DFT results

When In3Al2BN6 (P31m) is calculated with GW (G0W0 from PBE), the calculated band gap is 1.43 eV.
We ran PBE on a (001)-oriented surface of rock-salt zirconium nitride (6.9-Å-thick slab) and found that its work function is 2.20 eV. As measured, ZrN (Fm-3m) has a work function of 3.9 eV.
We ran r2SCAN on the neutral Mg vacancy (VMg) (site 1 of 2) in MgZn₂Te₃ (Cm, monoclinic) (36-atom simulation cell) and found that its mean outward shift of the defect site's first shell of neighbours is -0.218 Å and its largest shift of a host atom is 0.251 Å.
We ran PBE+D3(BJ) on Bi substituting for Te in Sb2Se2Te (R3m) (under +2% of biaxial strain in the (0001) plane, 25% Bi) and found that its lattice constant a is 4.189 Å, its lattice constant c is 27.81 Å, its mean distance from the doped site to its 3 nearest neighbours is 3.026 Å and its change in volume per atom is -0.641 %.
We ran LDA on the (110) surface of PtNiSi2 (P4mm) (4.6 Å film) and found that its density of states within about 0.2 eV of the Fermi level is 0.241 states/eV per atom.
We ran r2SCAN on ZrBr₂Cl₂ (P2, monoclinic) (remark: doubtful: it includes the strain energy of another functional's geometry) and found that its energy of mixing from ZrCl4 and ZrBr4 in the P2/c structure is 2.186 meV/atom.
When TaVO₅ (P2/m, monoclinic) is calculated with PBEsol (remark: doubtful: it relaxed to a cell whose proportions differ from the given one's by over 8%), the volume is 15.6 Å³/atom. Experimentally, TaVO5 (Pnma) has a volume of 16.19 Å³/atom (diffraction).
When CrFeSeTe (P3m1) is calculated with MACE-MPA-0 (machine-learned potential), the bulk modulus is 48 GPa.